How well do first-principles methods describe fluorite-type CoSi2 (Fm-3m)?

Young's modulus. Calculations give 170.8 GPa with SCAN, 165.7 GPa with PET-MAD-S 1.6 (machine-learned potential), 170.1 GPa with revPBE, 174.9 GPa with DFT (PBE), 36.91 GPa with SevenNet-0 (machine-learned potential), 204.4 GPa with DFT-LDA, 211 GPa with DFT (r2SCAN), 187.8 GPa with vdW-DF-cx, 195.5 GPa with DFT (PBEsol), 194.3 GPa with MACE-MPA-0 (machine-learned potential), 156.5 GPa with SOGGA11, 214 GPa with r²SCAN+rVV10, 220.1 GPa with PET-OMAD-S (machine-learned potential) and 93.29 GPa with SevenNet-l3i5 (machine-learned potential). In the lab it is 160 GPa.

Density. Calculations give 5.099 g/cm³ with DFT (PBEsol), 5.12 g/cm³ with r²SCAN+rVV10, 5.092 g/cm³ with DFT (r2SCAN), 5.09 g/cm³ with OFR2, 5.177 g/cm³ with DFT-LDA, 5.12 g/cm³ with revTPSS and 4.968 g/cm³ with DFT (PBE). In the lab it is 4.9 g/cm³ (300 K) and 4.95 g/cm³ (cubic).

Resistivity at 300 K. Calculations give 8.95 μΩ cm with DFT (r2SCAN), 9.082 μΩ cm with DFT (PBEsol) and 9.01 μΩ cm with phonons alone in r²SCAN, at 300 K. In the lab it is 17.25 μΩ cm, 15 μΩ cm (fluorite, 298 K, approximate), 17.2 μΩ cm (single crystal, 298 K, high residual resistivity from defects) and 24 μΩ cm.

Melting point. Calculations give 1901 K with DFT (r2SCAN) and 1655 K with PET-OMat, by thermodynamic integration, by a universal potential. Measurements give 1599 K and 1327 °C, or 1600 K (CaF2 type).

C12. Calculations give 167.5 GPa with SCAN, 149.6 GPa with DFT (PBE), 139.9 GPa with PET-OMat-S (machine-learned potential), 148.2 GPa with SevenNet-0 (machine-learned potential), 137.4 GPa with PET-MAD-S 1.6 (machine-learned potential), 166.5 GPa with DFT-LDA, 160.8 GPa with DFT (PBEsol), 135.1 GPa with SOGGA11, 152.8 GPa with PET-OMAD-S (machine-learned potential), 151.9 GPa with GFN1-xTB (tight binding), 161.6 GPa with DFT (r2SCAN), 138.6 GPa with PW91, 136.8 GPa with optB88-vdW and 171.6 GPa with SevenNet-l3i5 (machine-learned potential). In the lab it is 138 GPa (single crystal, 298 K, ultrasonic).

Lattice thermal conductivity at 300 K. Calculations give 24 W/(m K) with DFT (r2SCAN). In the lab it is 51 W/(m K) (thermal conductivity, ceramic, 350 K).